NbTi₂C₂N [I4mm, no. 107] by PET-OMat-S (machine-learned potential) -> Voigt–Reuss–Hill shear modulus 166.2 GPa, Young's modulus (Voigt–Reuss–Hill average) 412.8 GPa, elastic modulus C11 490.8 GPa, elastic modulus C12 184.6 GPa, elastic modulus C13 131.9 GPa, elastic modulus C33 519.2 GPa
Ti₂NbHfO₈ [Cmm2, no. 35], +4.5% shear strain between [100] and [001] by PBEsol (remark: doubtful) -> DOS within ~0.4 eV of EF 0.346 states/eV per atom, electron spin polarization in an energy window around EF 37.97 %
CoI₂, 2D sheet by PBE+U -> net spin moment 1.0 μB per atom
α-cristobalite SiO₂ [P4₁2₁2, no. 92], +2% uniaxial strain along [001] by non-SCC DFTB (tight binding) -> strain energy 0.641 meV/atom, axial stress under uniaxial loading (tensile positive) 0.762 GPa
SnZrBa₂O₆ [P4/mmm, no. 123] by PBEsol -> ρ_calc 6.682 g/cm3, average nearest-neighbour interatomic distance 2.243 angstrom, a-axis lattice constant 4.175 angstrom, lattice parameter c 8.279 angstrom, mean distance between the tin site and the 4 closest atoms 2.069 angstrom
SnCsI₂Br [P4/mmm, no. 123] by revPBE -> volume per atom 49 Å³/atom
TiSrO₃ [Amm2, no. 38], -0.8% uniaxial strain along [100] by PBEsol -> volume per atom 12 Å³/atom [experimental value: unstrained TiSrO3 (Pm-3m): volume = 11.91 Å³/atom (diffraction)]
NiPdGeSi [Pmm2, no. 25], at 4.5 GPa by PBE -> volume per atom 14 Å³/atom